Computed values

HSE06 predicts that tetradymite (Bi₂Te₂S) (R3̄m, no. 166) has a computed Eg (direct) of 0.725 eV. When it is measured, the band gap is 0.22 eV (polycrystal, from the Seebeck coefficient against temperature). HSE06@PBE predicts that the (110) face of 3C-carborundum (F4̄3m, no. 216) (hydrogen-terminated film, 10.8 Å thick) has a computed Eg (direct) of 2.839 eV. As measured, bulk SiC (3C, F-43m) has a smallest direct gap of 6.0 eV (298 K).